Simulation summary

We ran GGA-PBEsol on CaCoCu2O4 in P4/mmm and found that its cell volume per atom is 11.6 A^3/atom.

We ran GGA-PBEsol on LuCu4In in F-43m (+1.2% biaxial strain in the (001) plane) (remark: without LO-TO splitting) and found that its maximum zone-center phonon frequency (no LO-TO splitting) is 282 cm⁻¹.

We ran GGA-PBEsol on InGaB$_2$N$_4$ in Amm2, no. 38 (+2.4% axial strain in the [010] direction) (remark: without LO-TO splitting) and found that its maximum zone-center phonon frequency (no LO-TO splitting) is 916 cm⁻¹.

We ran GGA-PBEsol on monoclinic InGaAl4N3P3 in Cm (uniaxially strained by +3% along [100]) and found that its cell volume per atom is 15.9 A^3/atom.

We ran GGA-PBEsol on Hf$_3$ZrCN$_2$ in I4mm, no. 107 (constrained to the Hf$_3$NbCN$_2$ lattice) and found that its average DOS within approximately ±0.2 eV of the Fermi level is 0.478 states/eV per atom.

We ran HISS+SOC on Pb$_3$Sn$_2$S$_2$Se$_3$ in R3m, no. 160 (under biaxial strain of -0.5% in the (11$\bar{2}$0) plane) and found that its computed band gap is 0.51 eV.

When In$_3$Ga$_2$As$_4$Sb in R3m, no. 160 (under biaxial strain of -1% in the (0001) plane) is calculated with r2SCAN+D3(BJ)-ATM, the cell volume per atom is 26.8 A^3/atom.

We ran r²SCAN on famatinite Cu$_3$SbS$_4$ (-2% axial strain in the [100] direction) (remark: without LO-TO splitting) and found that its maximum zone-center phonon frequency (no LO-TO splitting) is 319 cm⁻¹. Experimentally, Cu3SbS4 (I-42m) has a highest zone-centre phonon of 340 cm⁻¹ (nanostructure, micro-Raman).